Computed values

Ag2NiCl4 (Cmmm) by HSE06 → computed E$_g$^dir 3.08 eV, theoretical density 4.18 g cm⁻³, energy above the lowest-energy combination of other phases 25 meV atom⁻¹
monoclinic AlInTe$_3$ (Cc, #9) by HSEsol → computed E$_g$^dir 1.86 eV, theoretical density 5.24 g cm⁻³, energy above the lowest-energy combination of other phases 1 meV atom⁻¹
orthorhombic ordered Sn$_{0.5}$Ge$_{0.5}$O$_2$ (Cmmm, #65) by HSE06 → computed E$_g$^dir 2.97 eV
Ga4GeS4 (Pa-3) by HSE06 → computed E$_g$^dir 2.87 eV
tetragonal Bi$_2$Sr$_2$Ba$_2$O (I4/mmm, #139) by HSE06 → computed E$_g$^dir 0.97 eV
monoclinic Y$_2$CaTe$_4$ (P2/m, #10) by HSE06 → computed E$_g$^dir 1.22 eV, computed band gap with SOC 0.91 eV
orthorhombic CoOF (Pmn2$_1$, #31) by r2SCAN+U → computed E$_g$^dir 1.73 eV
tetragonal ordered AgIn$_{0.5}$Al$_{0.5}$Te$_2$ (I-4, #82) by HSE06 → computed E$_g$^dir 1.52 eV
tetragonal ordered Mg$_{0.5}$Hg$_{0.25}$Zn$_{0.25}$S (I-42m, #121) by HSE06 → computed E$_g$^dir 2.79 eV
rhombohedral MnZnO$_3$ (R-3, #148) by HSE06 → computed E$_g$^dir 3.51 eV, theoretical density 5.73 g cm⁻³, energy above the lowest-energy combination of other phases 18 meV atom⁻¹
tetragonal ScCuSe$_2$ (I-42d, #122) by HSE06 → computed E$_g$^dir 2.33 eV, computed band gap with SOC 2.08 eV
monoclinic BiTlP$_2$S$_6$ (P2$_1$, #4) by HSE06 → computed E$_g$^dir 2.50 eV, computed band gap with SOC 1.70 eV; vs measured: band gap = 1.81 eV (optical)